Cs$_6$AuCuO$_2$ (No. 187), under biaxial strain of +0.5% in the (0001) plane / MACE-MPA-0 (machine-learned potential) / volume: 39.8 Å³/atom
HfSeN$_2$S (No. 119) / PBEsol / lattice constant a: 3.605 Å / lattice constant c: 11.85 Å / density: 6.851 g/cm³ / mean distance to the nearest neighbour: 2.101 Å
ScSbTe$_3$, two-dimensional (2D) nanosheet / r²SCAN (remark: doubtful) / ionization energy: 4.70 eV
ordered W$_{0.5}$Mo$_{0.5}$N (No. 25), uniaxial strain ∥ [001]: -1.2% / MACE-MPA-0 (machine-learned potential) / volume: 9.8 Å³/atom
PdCoO$_2$ delafossite, uniaxial strain ∥ [1$\bar{1}$00]: -3% / PBE (remark: doubtful) / density of states within about 0.2 eV of the Fermi level: 0.195 states/eV per atom
TiW$_2$CN$_2$ (No. 38) / PET-OMat-S (machine-learned potential) / shear modulus (Hill average): 192.7 GPa / Young's modulus (Hill average): 481.3 GPa / Poisson's ratio (Hill average): 0.249 / longitudinal speed of sound in a polycrystal: 6.861 km/s / transverse speed of sound in a polycrystal: 3.967 km/s / elastic Debye temperature: 602.6 K
ordered Hf$_{0.25}$Zr$_{0.75}$O$_2$ (No. 115), uniaxial strain ∥ [001]: +1.2% / PBE / volume: 11.6 Å³/atom
tetragonal SrTiO3 (I4/mcm) / LDA / static dielectric constant: 312.0; vs lab value: static permittivity 20000 (tetragonal perovskite, 4 K, low-temperature saturation value, quantum paraelectric)
Nb$_2$CN (No. 74), uniaxial strain ∥ [100]: +0.5% / PBE / energy relative to the unstrained cell: 0.440 meV/atom / uniaxial stress, positive in tension: 2.084 GPa
chalcopyrite ZnSiAs$_2$, under biaxial strain of -3% in the (001) plane / PBE0@PBE / calculated smallest direct gap: 2.575 eV; vs lab value: unstrained ZnSiAs2 (chalcopyrite, I-42d): smallest direct gap 2.12 eV (300 K, A transition, pseudodirect material)
antiperovskite Ca$_3$SnO (No. 221) / LDA / volume: 20.9 Å³/atom; vs lab value: volume 22.59 Å³/atom (diffraction)
ordered Sn$_{0.5}$Si$_{0.5}$O$_2$ (No. 5), uniaxial strain ∥ [100]: +1% / PBE / calculated smallest direct gap: 2.873 eV
Mg3RuC4 (Immm) / r²SCAN / formation energy: 0.10 eV/atom
PtCoSi$_4$ (No. 166) / PBE / density: 6.950 g/cm³ / mean distance to the nearest neighbour: 2.346 Å / lattice constant a: 3.916 Å / lattice constant c: 19.77 Å / mean distance from the Pt site to its 8 nearest neighbours: 2.503 Å
Bi$_2$RuFeO$_6$ (No. 146), under biaxial strain of -1.5% in the (0001) plane / PBEsol / lattice constant a: 5.534 Å / lattice constant c: 13.69 Å / density: 9.209 g/cm³ / mean distance to the nearest neighbour: 2.057 Å / shortest distance from Bi to its first shell of neighbours: 2.328 Å / longest distance from Bi to its first shell of neighbours: 2.405 Å
SnSi$_2$O$_6$ (No. 5), under biaxial strain of -1.2% in the (100) plane / revPBE+D3(BJ) / volume: 13.3 Å³/atom
ordered YTa$_{0.5}$Nb$_{0.5}$O$_4$ (No. 3), under an applied pressure of 8 GPa / PBE / lattice constant a: 5.081 Å / lattice constant b: 5.361 Å / lattice constant c: 5.269 Å / density: 6.745 g/cm³ / mean distance to the nearest neighbour: 1.970 Å / shortest distance from O to its first shell of neighbours: 1.854 Å
zinc-blende AlP / WC / calculated smallest direct gap: 2.978 eV; vs lab value: smallest direct gap 3.56 eV (300 K)
PdNi$_3$Si$_4$ (No. 26) / PBEsol / density of states within about 0.4 eV of the Fermi level: 0.290 states/eV per atom
TiFePd (Imma) / PET-OMat-S (machine-learned potential) / bulk modulus: 149 GPa
Cd2SeS (P-4m2) / PBEsol / lattice constant a: 4.215 Å / lattice constant c: 5.960 Å / density: 5.267 g/cm³ / mean distance to the nearest neighbour: 2.561 Å / shortest distance from Cd to its first shell of neighbours: 2.540 Å / longest distance from Cd to its first shell of neighbours: 2.624 Å
VReS2Te2 (Pm) / PET-MAD-S 1.6 (machine-learned potential) (remark: doubtful: it includes the strain energy of another functional's geometry) / formation energy: -0.43 eV/atom
FeSi2 (P4/mmm), +1.5% uniaxial strain along [100], other dimensions held / PBE / calculated band gap: 0.00 eV; vs lab value: unstrained FeSi2 (β, Cmce): band gap 0.86 eV (quasidirect)
ordered Sn$_{0.5}$Ge$_{0.5}$S$_{0.5}$Se$_{0.5}$ (No. 26) / rVV10 / volume: 25.6 Å³/atom